Computed values

revTPSS predicts that alpha-MnS (space group Fm-3m) has a formation energy of -0.61 eV per atom. Experiment gives it a formation enthalpy of -48.8 kcal/mol, or -1.06 eV/atom (green, I).
revTPSS predicts that Mn$_3$B$_4$ (space group Immm) has a volume of 7.8 Å³ per atom. As measured, it has a volume of 8.24 Å³/atom (diffraction).